Computed values

With PBE+D3(BJ), we obtain for ordered Hf₀.₅Zr₀.₅SSe in #156 ((0001) plane strained biaxially by +2.4%, remaining dimensions unchanged) an average electron effective mass of 0.63 m_e.

With LDA, we obtain for As1 Br4 Cs1 in #65 (remark: doubtful) an average electron effective mass of 0.59 m_e.

With PBEsol, we obtain for B4 MgO (under 6 GPa) an average electron effective mass of 0.36 m_e.

Calculations on In3 O6 Sc1 in #146 (keeping the In₃GaO₆ lattice) with mBJ yield an average electron effective mass of 0.38 m_e.

With rev-vdW-DF2, we obtain for Ge2 Te5 Y2 in #164 an average electron effective mass of 0.18 m_e.

Calculations on O4 Si1 Ti1 in #216 (under 2 GPa) with BLYP yield an average electron effective mass of 3.71 m_e.

With PBE, we obtain for a sheet of Br1 Cu1 an average electron effective mass of 0.42 m_e.

With r2SCAN, we obtain for Ga1 In1 O4 Zn1 in #160 (-1.5% equibiaxial strain in (0001)) an average electron effective mass of 0.21 m_e. In the lab, unstrained Ga1 In1 O4 Zn1 (amorphous) shows an electron mass of 0.34 m_e.

With PBEsol, we obtain for Mn2 O7 Si1 W1 in #8 (remark: doubtful) an average electron effective mass of 2.91 m_e.

Calculations on Hf2ZrTiO8 in Pmm2 (at 3 GPa) with SCAN (remark: doubtful) yield an average electron effective mass of 3.34 m_e.

With PBE, we obtain for C1 Ca1 F1 K1 O3 in #187 an average electron effective mass of 0.61 m_e.

With TPSS, we obtain for CdZnSe2 in P3m1 an average electron effective mass of 0.09 m_e.

With PBE, we obtain for Nb1 O6 Sc1 Sr2 in #123 (remark: doubtful) an average electron effective mass of 0.44 m_e.

With PBE, we obtain for In2GaAlP2As2 in Pm (+1.2% biaxial strain in the (010) plane) (remark: doubtful: the gap is so narrow that the bands may be inverted) an average electron effective mass of 0.04 m_e.

Calculations on Bi1 Nb1 O6 Pb2 in #38 ((010) plane strained biaxially by -3%, remaining dimensions unchanged) with r2SCAN yield an average electron effective mass of 0.56 m_e.

Calculations on Ba1 Cu1 F1 S1 in #129 with PBEsol yield an average electron effective mass of 0.49 m_e.

With mBJ, we obtain for beta-LiGaO₂ (-0.5% equibiaxial strain in (010)) an average electron effective mass of 0.52 m_e.

Calculations on a sheet of SnS2 with WC+SOC yield an average electron effective mass of 0.37 m_e.

With PBEsol, we obtain for GaAlN2 in P3m1 (+1% biaxial strain in the (0001) plane) an average electron effective mass of 0.23 m_e.

With r2SCAN, we obtain for ordered AlP₀.₅Sb₀.₅ in #160 (+3.6% [11̄00]/[112̄0] shear strain) an average electron effective mass of 0.35 m_e.

With LDA, we obtain for Bi2O2Se in I4/mmm (at 1.5 GPa) an average electron effective mass of 0.15 m_e. In the lab, Bi2O2Se (I4/mmm) at ambient pressure shows an electron mass of 0.37 m_e (along c).

Calculations on ordered CdS₀.₅Se₀.₅ in #160 with LDA yield an average electron effective mass of 0.06 m_e.

With LAK, we obtain for BaCl2 in P-62m an average electron effective mass of 0.58 m_e.

Calculations on In6 S3 Se2 Te1 in #8 (uniaxial strain ε = -2.4% along [100]) with r2SCAN+D3(BJ) yield an average electron effective mass of 0.14 m_e.

Calculations on Ge6 Si5 Sn1 in #6 (+1.6% axial strain along [100] at fixed cross-section) with GLLB-SC (remark: doubtful) yield an average electron effective mass of 0.15 m_e.

With PBEsol, we obtain for wurtzite BN (uniaxial strain ε = -1.5% along [0001]) an average electron effective mass of 0.40 m_e.

With PBE+D3(BJ), we obtain for As1 Sb1 Se2 Te1 in #160 (remark: doubtful: the gap is so narrow that the bands may be inverted) an average electron effective mass of 0.18 m_e.

With optB88-vdW, we obtain for SnGeSTe in R3m an average electron effective mass of 0.27 m_e.

With PBE, we obtain for CdSbAlS4 in I-4 an average electron effective mass of 0.48 m_e.

Calculations on ordered Ga₀.₅Al₀.₅As in #156 with r2SCAN yield an average electron effective mass of 0.14 m_e.

With LAK, we obtain for YLaAl2O6 in R3 (on the lattice of YLuAl2O6) an average electron effective mass of 1.09 m_e.

Calculations on K2NaCl3 in I4/mmm (-1% biaxial strain in the (001) plane) with PBE yield an average electron effective mass of 0.45 m_e.